DFT results

Compound, Space group, Theory, Result, measured
AlSbO4, I41md, r2SCAN, ρ 5.76 g/cm³; cohesive energy (E_coh) 5.23 eV atom⁻¹, -
(011̄2) WMoB₆ surface, No. 160, r2SCAN, surface energy σ 3.03 J/m2, -
Mg(BF4)2, P-3m1, "a hybrid's calculation of manganese's light (HSE06 ΔSCF on r²SCAN+U's structure, scaled to measurement)", Mn²⁺ emission energy 2.38 eV, -
Zr2Bi, I4/mmm, r²SCAN+rVV10, formation enthalpy -0.40 eV atom⁻¹, -
(101̄2) Mg₃Au surface, No. 194, r2SCAN, WF 3.75 eV, -
fluorite-type CoSi2, Fm-3m, r2SCAN, ρ 5.09 g/cm³; energy relative to the most stable decomposition products -82 meV/atom; cohesive energy (E_coh) 5.09 eV atom⁻¹; density of states at the Fermi level 0.32 per eV per atom, "density = 4.9 g/cm³ (300 K), cohesive energy = 341.1 kcal/mol (latent heat of sublimation)"
AmFeC₂, No. 38, r2SCAN, formation enthalpy -0.09 eV atom⁻¹, -
Ba2BiAlO6, Fm-3m, r2SCAN, formation enthalpy -2.45 eV atom⁻¹, -
WTc2As, Fm-3m, r²SCAN+rVV10, ρ 12.97 g/cm³; cohesive energy (E_coh) 6.06 eV atom⁻¹; density of states at the Fermi level 0.486 per eV per atom, -
Sr₂ZnO₂Cl₂, No. 139, an optimally tuned hybrid (PBE-based), tuned short-range exact-exchange mixing parameter 24.5 %; quadratic spread of the Wannier function used to tune the functional 1.31 Å², -
RhZn2, Pnma, r2SCAN, cell volume per atom 13.5 Å³ per atom, -
LaNdAl₄, No. 191, r2SCAN, cell volume per atom 23.8 Å³ per atom, -